{"compound": "InCo3C", "space_group": "Pm-3m, no. 221", "method": "PET-OMat-S (machine-learned potential)", "volume [A^3/atom]": 11.2}
{"compound": "Ta2PbO6", "space_group": "P4/mmm, no. 123", "method": "r2SCAN+rVV10", "volume [A^3/atom]": 13.8}
{"compound": "In3Ta", "space_group": "I4/mmm, no. 139", "method": "DFT (PBEsol)", "volume [A^3/atom]": 20.3}
{"compound": "AlGaN2", "space_group": "R3m, no. 160", "method": "r2SCAN+rVV10+SOC", "volume [A^3/atom]": 10.8}
{"compound": "CuPd3Pt2", "space_group": "P4/mmm, no. 123", "method": "vdW-DF3-opt1", "volume [A^3/atom]": 14.4}
{"compound": "SnZn2Ti", "space_group": "P4/mmm, no. 123", "method": "DFT (PBEsol)", "volume [A^3/atom]": 16.2}
{"compound": "HfMgSiO5", "space_group": "C2/c, no. 15", "method": "DFT (PBEsol)", "volume [A^3/atom]": 12.8}
{"compound": "Mo4Se5STe2", "space_group": "P1, no. 1", "method": "r2SCAN+D3(BJ)", "volume [A^3/atom]": 21.5}
{"compound": "WZn3N4", "space_group": "I-42m, no. 121", "system": "-1% biaxial strain in the (100) plane", "method": "DFT (r2SCAN)", "volume [A^3/atom]": 12.1}
{"compound": "Ga2PtRu", "space_group": "P4/mmm, no. 123", "method": "DFT (r2SCAN)", "volume [A^3/atom]": 14.0}
{"compound": "SrPbP", "space_group": "P4/nmm", "system": "at 3 GPa", "method": "DFT (r2SCAN)", "volume [A^3/atom]": 28.3}
{"compound": "YVO4", "space_group": "I41/amd", "system": "at 1.5 GPa", "method": "DFT (r2SCAN)", "volume [A^3/atom]": 13.2, "experiment": "YVO4 (I41/amd) at ambient pressure: volume = 13.28 Å³/atom (diffraction)"}